Na$_2$W$_4$O$_{13}$ (sodium tetratungstate) in P$\bar{1}$ | hybrid DFT (HSE06) | theoretical minimum direct band gap: 3.89 eV
Ti$_2$Si$_2$O$_7$ in C2/m | r²SCANh | theoretical minimum direct band gap: 2.41 eV | density: 3.63 g/cm^3 | energy relative to competing phases: 12 meV atom⁻¹
La$_2$Sr$_3$Te$_2$O$_{12}$ in P2$_1$/c | hybrid DFT (HSE06) | theoretical minimum direct band gap: 5.25 eV
SiSe$_2$ (silicon(IV) selenide) in I$\bar{4}$3m | hybrid DFT (HSE06) | theoretical minimum direct band gap: 3.74 eV | theoretical band gap with SOC: 3.61 eV [experiment: SiSe2 (phase not stated): band gap 2.4 eV]
IrRuSbTeS$_2$ in P2$_1$ | hybrid DFT (HSE06) | theoretical minimum direct band gap: 2.04 eV | theoretical band gap with SOC: 1.29 eV
orthorhombic potassium zinc telluride (K2ZnTe2) in Ibam, #72 | hybrid DFT (HSE06) | theoretical minimum direct band gap: 3.00 eV | theoretical band gap with SOC: 2.66 eV [experiment: band gap 3.0 eV (powder, optical)]
NaAg2MgZnGa3S8 in P2 | DFT (r2SCAN) | theoretical minimum direct band gap: 1.96 eV | theoretical band gap with SOC: 1.87 eV
WVAgO$_6$ in P$\bar{1}$ | hybrid DFT (HSE06) | theoretical minimum direct band gap: 2.64 eV
La$_3$KS$_2$F$_6$ in P4mm | hybrid DFT (HSE06) | theoretical minimum direct band gap: 2.31 eV
M'-gadolinium orthotantalate | hybrid DFT (HSE06) | theoretical minimum direct band gap: 6.09 eV | density: 8.79 g/cm^3 | energy relative to competing phases: -59 meV atom⁻¹
Cd$_3$TeSe$_2$ in P3m1 | hybrid DFT (HSE06) | theoretical minimum direct band gap: 0.97 eV | theoretical band gap with SOC: 0.68 eV
Cs16W7O29 in Pm | hybrid DFT (HSE06) | theoretical minimum direct band gap: 2.98 eV
CaSrCs$_2$Br$_6$ in P2$_1$/c | hybrid DFT (HSE06) | theoretical minimum direct band gap: 5.76 eV
BiLaNaSb$_3$O$_{11}$ in P23 | hybrid DFT (HSE06) | theoretical minimum direct band gap: 2.95 eV
In$_2$BaSe$_2$ in R$\bar{3}$m | hybrid DFT (HSE06) | theoretical minimum direct band gap: 1.38 eV | theoretical band gap with SOC: 1.08 eV
CdZnZr2N4 in P3m1 | hybrid DFT (HSE06) | theoretical minimum direct band gap: 2.87 eV | density: 6.65 g/cm^3
Zn$_7$GeS$_8$H$_8$Cl$_8$ in P1 | hybrid DFT (HSE06) | theoretical minimum direct band gap: 4.43 eV | theoretical band gap with SOC: 4.42 eV
CrSb$_2$O$_{14}$S$_2$ in R$\bar{3}$ | DFT (r2SCAN) | theoretical minimum direct band gap: 1.23 eV | theoretical band gap with SOC: 1.02 eV
InPb$_2$Te$_2$Br in P2$_1$/m | hybrid DFT (HSE06) | theoretical minimum direct band gap: 1.05 eV
NaAgAu2Ti2O6 in C2 | hybrid DFT (HSE06) | theoretical minimum direct band gap: 2.15 eV | theoretical band gap with SOC: 1.89 eV
Ti$_{12}$O$_{25}$ in Cm | hybrid DFT (HSE06) | theoretical minimum direct band gap: 3.90 eV | density: 3.80 g/cm^3 | energy relative to competing phases: 46 meV atom⁻¹
BiPbKTeO$_6$ in P2 | hybrid DFT (HSE06) | theoretical minimum direct band gap: 3.18 eV | theoretical band gap with SOC: 2.31 eV
Nb$_4$Bi$_4$O$_{15}$Cl$_2$ in P$\bar{1}$ | hybrid DFT (HSE06) | theoretical minimum direct band gap: 3.97 eV | theoretical band gap with SOC: 3.42 eV
Bi2O3 in P-421c | hybrid DFT (HSE06) | theoretical minimum direct band gap: 2.68 eV | theoretical band gap with SOC: 2.49 eV [experiment: band gap 2.58 eV (β, tetragonal)]
Mg5Sc10Zr2Te21Se3 in P3m1 | hybrid DFT (HSE06) | theoretical minimum direct band gap: 0.72 eV
GaCdCuS$_3$ in Cm | DFT (r2SCAN) | theoretical minimum direct band gap: 0.57 eV
BeAl$_2$O$_4$ (beryllium aluminum oxide) in Fd$\bar{3}$m | hybrid DFT (HSE06) | theoretical minimum direct band gap: 8.70 eV [experiment: BeAl2O4 (Pnma): band gap 9.0 eV (approximate value)]
SrBaLiKH$_6$ in F$\bar{4}$3m | hybrid DFT (HSE06) | theoretical minimum direct band gap: 3.55 eV
ZrSr$_3$Si$_2$O$_9$ in P2$_1$/c | hybrid DFT (HSE06) | theoretical minimum direct band gap: 6.44 eV | theoretical band gap with SOC: 6.31 eV
RhAuS$_2$ in P6$_3$/mmc | hybrid DFT (HSE06) | theoretical minimum direct band gap: 2.02 eV | theoretical band gap with SOC: 1.51 eV
Tl(OH)F2 in C2 | r²SCAN+rVV10 | theoretical minimum direct band gap: 1.72 eV
Mg$_2$AsN$_3$ in Cmc2$_1$ | hybrid DFT (HSE06) | theoretical minimum direct band gap: 4.29 eV | density: 3.85 g/cm^3 | energy relative to competing phases: -87 meV atom⁻¹